Calculated properties

According to PBEsol+D3(BJ), Li2GaPTe (space group P4/mmm, No. 123) (remark: doubtful: it includes the strain energy of another functional's geometry) has a formation energy per atom of -0.5 eV/atom.
At the DFT (PBEsol) level, TaVP2O10 (space group Cm, No. 8) shows a formation energy per atom of -2.4 eV/atom.
At the DFT (PBE) level, YNiSi3 (space group Cmmm) (remark: doubtful: it includes the strain energy of another functional's geometry) shows a formation energy per atom of -0.7 eV/atom.
At the PW91 level, intermetallic Co5Pd2 (space group R-3m, No. 166) (remark: doubtful: it includes the strain energy of another functional's geometry) shows a formation energy per atom of 0.1 eV/atom.
At the DFT (PBEsol) level, intermetallic CoAuAgGa (space group P4mm, No. 99) shows a formation energy per atom of 0.0 eV/atom.
According to DFT (PBE), Hf3CN2 (space group P-3m1, No. 164) has a formation energy per atom of -1.5 eV/atom.
At the rev-vdW-DF2 level, Hf3Se5S (space group P31m, No. 157) shows a formation energy per atom of -1.4 eV/atom.
According to DFT (PBEsol), MgHgSeTe (space group R3m) has a formation energy per atom of -0.6 eV/atom.
At the PBE+D3(BJ) level, Sb2SeTe2 (space group R3m, No. 160) shows a formation energy per atom of -0.2 eV/atom.
According to rev-vdW-DF2, titanium tin selenide (TiSn2Se6) (space group R-3, No. 148) (remark: doubtful: it includes the strain energy of another functional's geometry) has a formation energy per atom of -0.5 eV/atom.
According to DFT (PBE), intermetallic Al7Ga (space group Fm-3m, No. 225) has a formation energy per atom of 0.0 eV/atom.
In the lab, Mg2Y (P63/mmc) shows a formation enthalpy of -42.61 kJ/mol (calorimetry). According to DFT (PBE), C14 Mg2Y (space group P63/mmc) (remark: doubtful: it includes the strain energy of another functional's geometry) has a formation energy per atom of -0.1 eV/atom.
At the r2SCAN meta-GGA level, Zr3TiO8 (space group I-42m) shows a formation energy per atom of -3.6 eV/atom.
At the PBE+D3(BJ) level, In2PAs (space group R3m, No. 160) (remark: doubtful: it includes the strain energy of another functional's geometry) shows a formation energy per atom of -0.2 eV/atom.
At the PET-OMat-S (machine-learned potential) level, a 2D sheet of 1T-TiSe2 (1 monolayer) (remark: doubtful: it includes the strain energy of another functional's geometry) shows a formation energy per atom of -1.1 eV/atom.
According to DFT (PBE), pyrite PdSe2 (remark: doubtful: it includes the strain energy of another functional's geometry) has a formation energy per atom of -0.2 eV/atom.
At the DFT (PBE) level, Co4IrPtNi2Si8 (space group Cm, No. 8) (remark: doubtful: it includes the strain energy of another functional's geometry) shows a formation energy per atom of -0.6 eV/atom.
According to MACE-MPA-0 (machine-learned potential), CdSnSiGeO7 (space group P1, No. 1) has a formation energy per atom of -2.0 eV/atom.
According to PBE+rVV10L, manganese silver iridium nitride (Mn9Ag2IrN3) (space group P-3m1, No. 164) (remark: doubtful: it includes the strain energy of another functional's geometry) has a formation energy per atom of -0.1 eV/atom.
At the DFT (PBEsol) level, Mg3ZnSi2O8 (space group P-3m1) shows a formation energy per atom of -2.6 eV/atom.
According to DFT (PBEsol), TaNbN2 (space group P-3m1) (remark: doubtful: it includes the strain energy of another functional's geometry) has a formation energy per atom of -1.4 eV/atom.
At the vdW-DF-C09 level, sodium copper palladium fluoride (Na4CuPdF8) (space group P-1, No. 2) shows a formation energy per atom of -2.3 eV/atom.
At the PET-OMat-S (machine-learned potential) level, Ag2Ti2SiGe (space group Pmn2_1, No. 31) shows a formation energy per atom of -0.3 eV/atom.
According to DFT (PBE), MnCoPtNi (space group Pmm2) (remark: doubtful: it includes the strain energy of another functional's geometry) has a formation energy per atom of -0.1 eV/atom.